FeCoPd6 (P4/mmm, tetragonal), -1.5% biaxial strain in the (001) plane by r²SCAN -> density of states within about 0.2 eV of the Fermi energy 0.694 states/eV per atom, spin polarization near EF -50.07 %, largest atomic spin magnetic moment 3.579 μ_B, M_orb for the most magnetic atomic species 0.052 μ_B, strain energy Es 4.302 meV atom⁻¹, average in-plane stress (tensile positive) -3.229 GPa
Sc2AuAl4Ge2 (I4/mmm, tetragonal) by PET-OMat-S (machine-learned potential) -> single-crystal elastic constant C44 15.85 GPa, ν_VRH 0.392, vL (polycrystal) 4.454 km s⁻¹, shear sound speed (polycrystalline) 1.875 km s⁻¹, Debye temperature from elastic constants 238.3 K
rock-salt CdTe, -1.5% biaxial strain in the (110) plane by HSE06 -> volume 27.6 Å³/atom [experimental value: unstrained CdTe (F-43m): volume = 34.01 Å³/atom (diffraction)]
Ag2FeCuBi2O8 (P-4, tetragonal) by OFR2 -> net spin moment 0.22 μB per atom
V7Ru (I4/mmm, tetragonal) by LDA -> density of states within about 0.2 eV of the Fermi energy 1.119 states/eV per atom
Cu4AlGa2BS8 (C2, monoclinic), -1.5% biaxial strain in the (001) plane by PBEsol -> volume 16.7 Å³/atom
BaSr2CaZr2Ti2O12 (R3m, rhombohedral) by r²SCAN+rVV10 -> hole eff. mass (directional harmonic avg.) 1.386 m₀
Cs2CeCl6 (Fm-3m, cubic) by PBEsol -> static k value 7.5
Y2Pt3PdAl2 (P3m1), -1.5% uniaxial strain along [0001], other dimensions held by r²SCAN -> average nearest-neighbor distance 2.676 Å, shortest Pd–neighbor distance in the first coordination shell 2.623 Å, largest Pd–ligand distance in the first coordination shell 3.040 Å
SbGaO2Se (P4mm, tetragonal) by MS2 -> CBM effective mass 0.30 m₀
WSSe (P-6m2), -1% biaxial strain in the (0001) plane by r²SCAN+D3(BJ) -> volume 18.9 Å³/atom
CrMn8 (I4/mmm, tetragonal) by GAM (remark: doubtful: a missing or small moment may come from starting with too little spin, or none) -> volume 10.7 Å³/atom